compound; symmetry; case; method; remark; mean atomic volume [Å³ per atom]; measured
B2 NiAl; Pm-3m; -; GGA-PBE; -; 12.1; volume = 11.96 Å³/atom (diffraction)
Cd2Hg2SeSTe2; Pmm2, No. 25; -0.75% biaxial strain in the (010) plane; PET-MAD-S 1.6 (machine-learned potential); -; 31.0; -
W3ReS8; Pmm2; -; PBE+D3(BJ); -; 17.3; -
NaAsF6; R-3; -; CHGNet 0.3.0 (machine-learned potential); -; 14.7; -
intermetallic Co2PtCu4; R3m, No. 160; -1.2% biaxial strain in the (0001) plane; GGA-PBEsol; -; 11.7; -
NaCrO2 (sodium chromite); C2/m, No. 12; at 4 GPa; MACE-MPA-0 (machine-learned potential); doubtful; 10.6; -
SnPbSeTe; P4/mmm, No. 123; -1.5% uniaxial strain along [001]; PET-OMAD-S (machine-learned potential); -; 29.5; -
intermetallic PtMgPb; Imma, No. 74; -; LDA; -; 19.8; -
CdMnTe2; Cmmm; -; GGA-PBE; -; 26.4; -
Bi2Te3-type indium(III) telluride; -; -; LDA; -; 29.3; In2Te3 (F-43m): volume = 35.18 Å³/atom (diffraction)
GaVC2 (gallium vanadium carbide); P3m1, No. 156; +2.4% biaxial strain in the (0001) plane; GGA-PBEsol; -; 12.0; -
La2ReO5 (lanthanum rhenium oxide); I4/m, No. 87; -1.5% uniaxial strain along [110]; GGA-PBEsol; -; 14.7; -
fcc palladium; -; at 4.5 GPa; GFN1-xTB (tight binding); -; 15.4; Pd (Fm-3m) at ambient pressure: volume = 14.71 Å³/atom (diffraction)
Ni2GeSi; Pmc2_1, No. 26; -3% uniaxial strain along [100]; MACE-MPA-0 (machine-learned potential); -; 12.8; -
wurtzite copper iodide; -; -; CHGNet 0.3.0+D3(BJ) (machine-learned potential); -; 26.6; volume = 28.51 Å³/atom (diffraction)
MnFePd3Ni3; P-4m2; -; PET-OMat-S (machine-learned potential); -; 13.1; -
BeGd3CrS7 (beryllium gadolinium chromium sulfide); P6_3, No. 173; -; PBE+U; -; 20.5; -
NbP2; C2/m; -; SevenNet-0 (machine-learned potential); -; 16.3; -
Na2CaSnO4; C2/m; -; GGA-PBEsol; -; 12.8; -
SnSi4C3Ge2; P3m1; -; MACE-MPA-0 (machine-learned potential); -; 14.9; -
α-tungsten(VI) oxide; P4/ncc, No. 130; -; r²SCAN; -; 13.6; volume = 13.74 Å³/atom (diffraction)
ScB7N8; Cm, No. 8; -; GFN1-xTB (tight binding); -; 9.1; -
GaAlP2 (gallium aluminum phosphide); P-4m2, No. 115; +1.5% uniaxial strain along [100]; rev-vdW-DF2; -; 21.0; -
GeSi2N4; P2_1/m, No. 11; +1.5% biaxial strain in the (001) plane; GGA-PBEsol; -; 11.3; -
rock-salt tantalum carbide; Fm-3m, No. 225; -; SCAN; -; 11.0; volume = 11.04 Å³/atom (diffraction)
NaMnO2; P-1; -; CHGNet 0.3.0 (machine-learned potential); -; 11.3; NaMnO2 (C2/m): volume = 10.70 Å³/atom (diffraction)
LuY2O4Cl; P4/mmm, No. 123; at 6 GPa; PET-OMAD-S (machine-learned potential); -; 14.9; -
In2GaAlN4; P-4m2; -; r²SCAN; -; 13.1; -
intermetallic YZn; R-3m, No. 166; -; PET-OMAD-S (machine-learned potential); -; 24.0; YZn (Pm-3m): volume = 22.56 Å³/atom (diffraction)
corundum-type gallium(III) oxide; -; -; GGA-PBEsol; -; 9.7; Ga2O3 (C2/m): volume = 10.44 Å³/atom (273 K, diffraction)
zinc-blende CdS; F-43m; +2% uniaxial strain along [001]; PBE+D3; -; 25.7; unstrained CdS (F-43m): volume = 24.81 Å³/atom (diffraction)
MgHgS2 (magnesium mercury sulfide); P4/mmm, No. 123; -; GGA-PBE; -; 20.0; -